First-principles data

crystal; space group; system; measured; method; remark; result
BaCaMoWO₈; I4̄; -; -; DFT-LDA; doubtful: it includes the strain energy of another functional's geometry; energy of mixing from BaCaW2O8 and BaCaMo2O8 in the I-4 structure -1.543 meV/atom
Mg₂SeTe; Pmn2₁; point defect V_Mg× (next to 1 Se and 3 Te), pure-element reservoirs, 32-atom supercell; -; DFT-LDA; doubtful: it includes the strain energy of another functional's geometry; formation energy 4.10 eV
ZrTiSi₂; Pmc2₁; point defect Hf_Zr, 12.5% Hf doping; -; DFT (r2SCAN); -; "lattice constant a 3.712 Å; lattice constant b 5.165 Å; lattice constant c 6.790 Å; mean distance from the doped site to its 7 nearest neighbours 2.709 Å; change in volume per atom -0.300 %"
MgZnSiGeO₆; R3; -; -; AM05; -; electron effective mass 0.33 m_e
(100) RbMnTe₂ surface; I4̄m2; slab thickness = 4.3 Å; -; DFT (PBEsol); -; "mean distance to the nearest neighbour 2.773 Å; distance between the film's outermost nuclei 5.101 Å; shortest distance between two atoms 2.453 Å"
(001) NaCl-type HfC surface; -; slab thickness = 11.6 Å; HfC (Fm-3m): work function 3.4 eV; DFT-LDA; -; work function 4.58 eV
(110) rock-salt ScS surface; -; slab thickness = 9.1 Å; -; CHGNet 0.3.0 (machine-learned potential); -; surface energy 0.43 J/m2
orthorhombic SrCuO₂; -; -; a = 3.574, b = 16.332, c = 3.911 Å (orthorhombic, zigzag Cu-O chains, powder X-ray diffraction, on the paper's own axes), density 5.32 g/cm³ (single crystal, X-ray density); DFT (PBE); -; "lattice constant a 3.658 Å; lattice constant b 16.24 Å; lattice constant c 3.988 Å; density 5.135 g/cm³; mean distance to the nearest neighbour 2.055 Å; shortest distance between two atoms 1.908 Å"
WP2; C2/m; Se substituting for P (8-fold site), 1 in 24; -; optB86b-vdW; -; density of states within about 0.4 eV of the Fermi level 0.330 states/eV per atom
In₅GaP₅Sb; P3m1; point defect Se_P (site 3 of 5), 20% Se doping; -; PBE+D3; doubtful; "net spin moment of the cell 0.000 μB; largest spin moment on one atom 0.000 μB"
SiS₂; -; slab model of the (110) surface, ~14 Å thick, outermost S replaced by Se; -; hybrid DFT (HSE06); -; computed smallest direct gap 3.155 eV
MgBrI; P3m1; sheet, 2 layers; -; PBE+D3(BJ); doubtful; electron affinity 2.79 eV
(101̄0) alpha-Li₃N surface; -; slab thickness = 9.4 Å; -; DFT (PBE); -; electron affinity 1.90 eV
Hf2Sn3S7Se3; P3m1; -; -; PET-OMAD-S+D3(BJ) (machine-learned potential); -; formation energy -0.95 eV/atom
(010) CaPtGa surface; Pnma; slab thickness = 8.8 Å; -; r2SCAN+SOC; -; work function 3.56 eV
InBiGaAlSb4; I-4; (100) surface, 12.8 Å film; -; HSE03; -; electron affinity 4.32 eV
SbNbS₄; P6̄m2; point defect W_Nb, site fraction 1/4; -; DFT (r2SCAN); -; density of states within about 0.4 eV of the Fermi level 0.444 states/eV per atom
InAl3; P63/mmc; (0001) surface, 5.1 Å film; -; DFT (PBE); -; surface energy 0.45 J/m2
Ga₆P₃Sb₂As; P1; point defect In_Ga (site 1 of 3), site fraction 1/18; -; DFT (PBE); -; substitution energy 0.40 eV
ScGaO₃; R3c; -; -; DFT-LDA; doubtful: it includes the strain energy of another functional's geometry; energy of mixing from Sc2O3 and Ga2O3 in the R-3c structure 30.04 meV/atom
(110) zinc-blende AlSb surface; -; slab thickness = 17.4 Å; bulk AlSb (zincblende, F-43m): band gap 1.6 eV (0 K); DFT (PBE); -; computed band gap 0.66 eV
TiMoS3Se; P3m1; Sb substituting for S (site 3 of 3), 1 in 12; -; DFT-LDA; -; substitution energy 2.20 eV
Hf3N2; R3m; -; -; SevenNet-0 (machine-learned potential); -; volume 14.4 Å³/atom
(112̄0) Al₂AsSb surface; P3m1; slab thickness = 10.4 Å; -; DFT (PBEsol); -; "mean distance to the nearest neighbour 2.496 Å; distance between the film's outermost nuclei 9.198 Å; shortest distance between two atoms 2.413 Å"
orthorhombic NiGe; Pnma; (100) surface, 8.1 Å film; -; DFT (PBE); -; work function 4.61 eV
(110) MgCO₃ surface; Pnma; slab thickness = 9.4 Å; -; DFT (PBE); -; ionization potential 6.55 eV
GaAlAsSb; P3m1; (11-20) surface, 4.2 Å film; -; DFT (PBE); -; electron affinity 3.71 eV
Sn₂GeC₃N₈; Pm; -; -; PBE0@PBE; -; computed band gap 2.46 eV
3R-MoSe₂; -; nanosheet, 5 ML; -; PET-OMat-S+D3(BJ) (machine-learned potential); -; cleavage energy 0.53 J/m2
(110) Sc₂ZnAl surface; Fm3̄m; slab thickness = 7.1 Å; -; BLYP; doubtful: it includes the strain energy of another functional's geometry; surface energy 1.09 J/m2
Ta₂NbVO₁₀; Pm; -; -; revPBE; -; energy of mixing from TaNbO5 and TaVO5 in the P2/m structure 1.332 meV/atom
MgSnO₃; -; slab model of the (0001) surface, ~10 Å thick, outermost Mg replaced by Zn; -; revPBE+D3; -; computed band gap 2.56 eV